Calculated properties

3R-LaCuO2 by HSEsol -> computed minimum direct band gap 3.91 eV, crystallographic density Dx 5.52 g/cm^3, energy relative to the most stable decomposition products -8 meV/atom
Sn3Ta4O13 (space group R3m) by r²SCAN -> computed minimum direct band gap 2.84 eV
TiTa2O6 (space group P42/mnm, No. 136) by HSE06 -> computed minimum direct band gap 0.75 eV
LiNbO3-type ZnGeO3 by HSE06 -> computed minimum direct band gap 3.71 eV, crystallographic density Dx 6.53 g/cm^3, energy relative to the most stable decomposition products 110 meV/atom
Ba6CoSc2Ta3O18 (space group R-3m, No. 166) by HSE06 -> computed minimum direct band gap 4.56 eV, computed Eg (with SOC) 4.49 eV
zinc-blende BeSe (space group F-43m) by HSE06 -> computed minimum direct band gap 5.37 eV, computed Eg (with SOC) 3.34 eV [experiment: smallest direct gap = 5.5 eV (zincblende, direct gap at zone centre), band gap = 4.2 eV]
WSeS (space group P-6m2) by HSE06+D3 -> computed minimum direct band gap 1.50 eV, computed Eg (with SOC) 1.14 eV, crystallographic density Dx 9.17 g/cm^3, energy relative to the most stable decomposition products 12 meV/atom [experiment: WSeS (P3m1): optical gap = 1.89 eV (film, 1 layer, 4 K, reflectance contrast and photoluminescence); WSeS (alloy, P63/mmc): optical gap = 1.77 eV (1 layer, micro-photoluminescence peak)]
TiTaRu4GaGe (space group P4/mmm, No. 123) by HSE06 -> computed minimum direct band gap 0.51 eV, crystallographic density Dx 11.48 g/cm^3, energy relative to the most stable decomposition products 14 meV/atom
LiCa2SbO (space group P4/mmm, No. 123) by HSE06 -> computed minimum direct band gap 0.95 eV
Bi2In3Sb4S12Cl3 (space group C2/m, No. 12) by HSE06 -> computed minimum direct band gap 2.00 eV, computed Eg (with SOC) 1.90 eV
Pb3Se2S (space group P63/mmc, No. 194) by r²SCAN+rVV10 -> computed minimum direct band gap 0.36 eV
Mn6WO12 (space group R-3, No. 148) by HSE06 -> computed minimum direct band gap 2.42 eV
ZnAs (space group Pbca) by HSE06 -> computed minimum direct band gap 1.39 eV
ZrSnO4 (space group P2/c) by HSE06 -> computed minimum direct band gap 4.12 eV
Li7I8 (space group Cm, No. 8) by HSE06 -> computed minimum direct band gap 2.86 eV
ordered In0.5Ga0.5As (space group Pna21, No. 33) by HSE06 -> computed minimum direct band gap 0.90 eV [experiment: In0.5Ga0.5As (alloy, F-43m): band gap = 0.75 eV]